When the (11-20) surface of Ge3C (R3m) (3.7 Å film) is calculated with PBE, the calculated minimum direct energy gap is 0.706 eV.
We ran revPBE on a (100)-oriented film of gallium aluminum oxide GaAlO3 (~12 Å thick, indexed on the ordered crystal's axes) and found that its calculated minimum direct energy gap is 3.095 eV.
When a (100)-oriented surface of ordered In0.5Ga0.5N (Pmn2_1) (5.1 Å thick) is calculated with PBE+D3(BJ), the calculated minimum direct energy gap is 0.557 eV. Experiment gives In0.5Ga0.5N (alloy, wurtzite, P63mc) a band gap of 1.75 eV (film, 295 K, optical absorption).
When a (11-20)-oriented surface of indium gallium aluminum arsenide InGaAlAs3 (P3m1) (10.3 Å thick) is calculated with r²SCAN+rVV10, the calculated minimum direct energy gap is 1.430 eV.
We ran PBE on Mg2CdO3 (Immm) and found that its calculated minimum direct energy gap is 2.285 eV.
When ordered Ge0.8Si0.2 (C2/m) is calculated with LDA, the calculated minimum direct energy gap is 0.665 eV. Experiment gives Ge0.8Si0.2 (hexagonal (lonsdaleite, 2H) random alloy, P63/mmc) a band gap of 0.57 eV (nanostructure, 4 K, photoluminescence).
When a (11-20)-oriented surface of ordered Al0.5Ga0.5N (P3m1) (7.9 Å thick) is calculated with PBE0@PBE, the calculated minimum direct energy gap is 4.142 eV.
When 1T-HfS2 (P-3m1) is calculated with PBE0@PBE, the calculated minimum direct energy gap is 3.452 eV.
We ran PBE on the (100) surface of AgBiSCl2 (Cmcm) (4.0 Å film) and found that its calculated minimum direct energy gap is 1.968 eV.
We ran AM05 on a (11-20)-oriented film of BAlN2 (~9 Å thick, indexed on the ordered crystal's axes) (remark: doubtful) and found that its calculated minimum direct energy gap is 1.928 eV.
We ran rev-vdW-DF2 on a (001)-oriented surface of wulfenite (PbMoO4) (15.4 Å thick) and found that its calculated minimum direct energy gap is 2.858 eV.
When rutile SnO2 (P4_2/mnm) is calculated with HSE06@PBE, the calculated minimum direct energy gap is 2.344 eV. As measured, it has a band gap of 3.6 eV (tetragonal).
When a (11-20)-oriented surface of CuPt-ordered Ga0.5Al0.5As (6.1 Å thick) is calculated with PBE, the calculated minimum direct energy gap is 0.528 eV.
We ran HSE06@PBE on a (110)-oriented surface of ZrSiO4 (F-43m) (5.8 Å thick) and found that its calculated minimum direct energy gap is 3.052 eV.
When a 2D form of yellow TlI (3L) is calculated with LDA, the calculated minimum direct energy gap is 2.081 eV. In experiments on bulk TlI (Cmcm), the band gap is 2.79 eV.
When a 2D form of BiSbSe2Te (R3m) (3L) is calculated with GLLB-SC, the calculated minimum direct energy gap is 1.000 eV. As measured, bulk BiSbSe2Te (alloy, R-3m) has a band gap of 0.16 eV (300 K, onset of infrared transmittance).
We ran r²SCAN+rVV10 on a 2D form of tin oxide SnO (Pmn2_1) (thickness 1 layer) and found that its calculated minimum direct energy gap is 3.228 eV. When bulk SnO (P4/nmm) is measured, the smallest direct gap is 2.5 eV.
We ran PBEsol on a (001)-oriented surface of TiGe2O6 (C2) (11.6 Å thick) and found that its calculated minimum direct energy gap is 3.578 eV.
When gamma-InSe (R3m) is calculated with HSE06@PBE, the calculated minimum direct energy gap is 0.857 eV. In the lab, InSe (R3m) shows a smallest direct gap of 1.35 eV (rhombohedral).
When a 2D form of r-BN (2L) is calculated with PBEsol, the calculated minimum direct energy gap is 4.455 eV. Experiment gives BN (hexagonal layered, P63/mmc) a smallest direct gap of 6.36 eV (film, 300 K, photocurrent excitation spectroscopy).
We ran revPBE+D3(BJ) on the (110) surface of chalcopyrite MgSnAs2 (I-42d) (6.5 Å film) and found that its calculated minimum direct energy gap is 0.630 eV.
We ran LDA on a (11-20)-oriented surface of Si-XII (H-passivated thin film, t = 11.8 Å) and found that its calculated minimum direct energy gap is 0.763 eV. In the lab, bulk Si (phase not stated) shows a smallest direct gap of 3.4 eV (4.2 K, at the Γ point).
We ran PBEsol on the (100) surface of HfO2 (Pca21) (10.5 Å film) and found that its calculated minimum direct energy gap is 2.217 eV. As measured, bulk HfO2 (phase not stated) has a smallest direct gap of 5.9 eV.
When the (001) surface of MgO (Fm-3m) (4.2 Å film) is calculated with HSE06, the calculated minimum direct energy gap is 4.742 eV. Experiment gives bulk MgO (Fm-3m) a band gap of 7.7 eV (approximate).